compound	symmetry	system	functional	remark	result	experimental value
AlNbO4	Pnc2	Si substituting for Al, 1 in 4	DFT-r2SCAN	-	net spin magnetization integrated over the cell 1 μB; largest on-site spin moment 0.162 μB	-
VO2	-	(100) film, about 11 Å thick, with Se for the outermost O	DFT-PBEsol	-	mean nearest-neighbor separation 1.912 angstrom; vertical distance between the top and bottom atoms 12.49 angstrom; substituent–host nearest-neighbor distance in the film 2.420 angstrom	-
2H-WS2	-	free-standing 2D crystal, 1 layer	DFT-PBE	-	ionization potential (IP) 5.70 eV	WS2 (R3m): ionisation energy 5.74 eV (film, 1 layer)
hexagonal GaP (11-20) surface	-	5.8 Å film	MACE-MPA-0 (machine-learned potential)	-	surface energy γ 0.65 J m⁻²	GaP (zinc-blende, F-43m): surface energy 1.9 J/m² ((110) face)
Hf4PtS8Te2	-	free-standing 2D crystal	DFT-PBE	-	mean nearest-neighbor separation 2.549 angstrom; vertical distance between the top and bottom atoms 3.962 angstrom; lattice constant a 3.644 angstrom; lattice constant b 31.40 angstrom; mean separation ⟨d⟩ between tellurium and its 3 closest neighbors 2.915 angstrom	-
orthorhombic MgSn (100) surface	Pmmn	5.3 Å film	DFT (LDA)	-	surface energy γ 0.61 J m⁻²	-
hexagonal La2Zn6Ge3	P-62m	-	DFT-PBEsol	-	DOS within ~0.4 eV of E_F 0.174 states/eV per atom	-
trigonal In3PAs2 (11-20) surface	P3m1	8.6 Å film	DFT-HSE06	-	calculated direct band gap 1.562 eV	bulk In3PAs2 (alloy, F-43m): band gap 0.7 eV (0 K, transmission edge and photoluminescence)
monoclinic HfTiS2Se2	Pm	-	PBE+D3(BJ)	doubtful	DOS within ~0.2 eV of E_F 0.126 states/eV per atom	-
ilmenite-type ZnSnO3	R-3	(0001) surface, 4.8 Å film	DFT-PBE	-	ionization potential (IP) 6.71 eV	-
LiBO2	P21/c	(010) surface, 10.9 Å film	AM05	doubtful: it includes the strain energy of another functional's geometry	surface energy γ 0.66 J m⁻²	-
orthorhombic AgInTeSe	Pmm2	-	DFT-PBEsol	-	atomic volume 30.0 Å^3/atom	-
monoclinic InGa2AlP4 (010) surface	Cm	5.9 Å film	DFT-PBEsol	-	ionization potential (IP) 5.63 eV	-
MgCdZn2Se3S	Cm	-	DFT-r2SCAN	doubtful: it includes the strain energy of another functional's geometry	mixing energy relative to MgCdZn2Se4 and MgCdZn2S4 in the Cm structure -5.731 meV per atom	-
L10 CuNi	P4/mmm	-	DFT-r2SCAN	-	bulk modulus 196 GPa	-
tetragonal Sr2HfTiO6 (100) surface	I4/m	8.4 Å film	DFT-PBEsol	-	mean nearest-neighbor separation 2.042 angstrom; slab thickness between the outermost nuclei 7.633 angstrom; shortest interatomic distance 1.762 angstrom	-
rhombohedral Ga3AlP4	R3m	-	DFT-PBEsol	-	calculated largest spacing between adjacent energy levels near the Fermi level 1.439 eV; calculated electronic gap between occupied and empty levels 1.439 eV	-
wurtzite GaSb (10-10) surface	-	11.2 Å film	PET-OMAD-S (machine-learned potential)	-	surface energy γ 0.45 J m⁻²	-
hexagonal Al2GaB3N3P3	P-62m	-	r²SCAN+rVV10	-	mixing energy relative to AlBNP and GaBNP in the P-6m2 structure -1.136 meV per atom	-
tetragonal TiBrCl (100) surface	P4/nmm	4.6 Å film	DFT-PBE	-	net magnetic moment μ 0.67 μB per atom	-
HfCu	Pm-3m	(110) surface, 11.3 Å film	DFT-PBEsol	-	surface energy γ 1.90 J m⁻²	-
triclinic AlIn5P5As	P1	-	PET-OMAD-S (machine-learned potential)	-	atomic volume 24.9 Å^3/atom	-
CdSnI2Br2	C2/m	-	HSE06@PBE	-	calculated E_g 2.41 eV	-
rhombohedral Sb (11-20) surface	R-3m	8.8 Å film	PW91	-	E_vac − E_F 4.28 eV	Sb (R-3m): work function 4.55 eV (polycrystal, preferred literature value)
MnP-type PdSi (100) surface	-	11.1 Å film	optB88-vdW	-	E_vac − E_F 4.88 eV	-
ZnGe2O5	Cmcm	-	DFT-r2SCAN	-	formation enthalpy -1.68 eV atom⁻¹	-
cubic CuTe (110) surface	Fm-3m	9.5 Å film	DFT-r2SCAN	-	E_vac − E_F 4.71 eV	-
L10 NiFe (110) surface	-	3.5 Å film	DFT (LDA)	-	DOS within ~0.2 eV of E_F 1.042 states/eV per atom; near-E_F spin polarization -59.09 %; largest on-site spin moment 2.756 μB	-
TiNbO4	Cmmm	(100) surface, 13.2 Å film	DFT-PBEsol	-	surface energy γ 0.74 J m⁻²	-
In	-	(001)-oriented film, about 7 Å thick, with Fe for the outermost In	DFT-PBE	-	near-E_F spin polarization -33.85 %; largest on-site spin moment 2.737 μB	-
rutile HfO2 (100) surface	-	4.9 Å film	HSE06@PBE	-	calculated direct band gap 5.954 eV	bulk HfO2 (phase not stated): smallest direct gap 5.9 eV
orthorhombic AgCuIn4	Cmme	-	r²SCAN+SOC	doubtful: it includes the strain energy of another functional's geometry	formation enthalpy -0.02 eV atom⁻¹	-